DFT results

With PBEsol, we obtain for CsCuF3 (Pbcn) (compare: structure) a volume in PBEsol of 18.24 Å³ per atom, a formation energy in PBEsol of -2.040 eV per atom and a largest moment on an atom in PBEsol of 0.68 μB.
With PBEsol, we obtain for magnesium (Mg) (I4/mmm, no. 139) (compare: elements) a volume in PBEsol of 22.51 Å³ per atom and a formation energy in PBEsol of 0.030 eV per atom. Experiment gives Mg (P63/mmc) a volume of 23.24 Å³/atom (diffraction).